Within hybrid DFT (HSE06), a random substitutional alloy of Cu0.35Ag0.65GaTe2 in #122 is found to have a calculated bandgap of 1.25 eV.
Within hybrid DFT (HSE06), a random substitutional alloy of GaAlSb (Ga content 88.9%) in #216 is found to have a calculated bandgap of 1.01 eV.
Within hybrid DFT (HSE06), a random substitutional alloy of Zn(Ga0.75Rh0.25)2O4 in #227 is found to have a calculated bandgap of 3.28 eV.
Within hybrid DFT (HSE06), a random alloy of LaCu0.125Al0.875O3 in R-3c is found to have a calculated bandgap of 2.73 eV.
Within hybrid DFT (HSE06), a random substitutional alloy of Ba(Y0.75La0.25)2PdO5 in #127 is found to have a calculated bandgap of 3.96 eV.
Nb2Te in #129 was studied in r²SCAN+rVV10, where its calculated bandgap equals 0.00 eV.
Within hybrid DFT (HSE06), a random substitutional alloy of ZnSn0.375Si0.625As2 in #122 is found to have a calculated bandgap of 1.52 eV.
Within hybrid DFT (HSE06), a random substitutional alloy of CuAl(Te0.104S0.896)2 in #122 is found to have a calculated bandgap of 2.79 eV.
Within hybrid DFT (HSE06), a random substitutional alloy of CdSTe (Te content 10%) in #186 is found to have a calculated bandgap of 1.98 eV.
Ag3BiCd2O6 in #12 was studied in DFT (r2SCAN), where its calculated bandgap equals 0.00 eV.
A random substitutional alloy of Mg0.75Zn0.25SiN2 in #33 was studied in hybrid DFT (HSE06), where its calculated bandgap equals 5.28 eV.
Within hybrid DFT (HSE06), a random alloy of ZnTi0.75Ge0.25O3 in R-3 is found to have a calculated bandgap of 4.77 eV.
Within hybrid DFT (HSE06), a random substitutional alloy of Bi2Te2Se0.733S0.267 in #166 is found to have a calculated bandgap of 0.71 eV.
A random substitutional alloy of BN0.923P0.077 in #216 was studied in hybrid DFT (HSE06), where its calculated bandgap equals 4.14 eV.
Within r²SCAN+rVV10, WMoS4 in P-6m2 is found to have a calculated bandgap of 0.99 eV. Experiment gives WMoS4 (alloy, P63/mmc) a band gap of 1.4 eV (photoluminescence at ambient conditions).
Within hybrid DFT (HSE06), a random substitutional alloy of MgSi0.125Ge0.875N2 in #33 is found to have a calculated bandgap of 4.34 eV.
Within hybrid DFT (HSE06), a random substitutional alloy of Ca(Lu0.375Al0.625)2O4 in #62 is found to have a calculated bandgap of 5.76 eV.
Within hybrid DFT (HSE06), a random substitutional alloy of Mg(Ta0.25Bi0.75)2O6 in #136 is found to have a calculated bandgap of 1.68 eV.
Within hybrid DFT (HSE06), a random substitutional alloy of Ni0.75Zn0.25O in #225 is found to have a calculated bandgap of 3.65 eV.
Cr3N2 in R-3c was studied in DFT (r2SCAN), where its calculated bandgap equals 0.00 eV.
A random alloy of La3Ir0.875Ta0.125O7 in Cmcm was studied in hybrid DFT (HSE06), where its calculated bandgap equals 1.69 eV.
A random alloy of AgIn0.75Ga0.25Se2 in I-42d was studied in hybrid DFT (HSE06), where its calculated bandgap equals 1.03 eV.
Within hybrid DFT (HSE06), a random substitutional alloy of Gd2Ti1.25Sn0.75O7 in #227 is found to have a calculated bandgap of 4.77 eV.
Within DFT (r2SCAN), Hf2InN in #194 is found to have a calculated bandgap of 0.00 eV.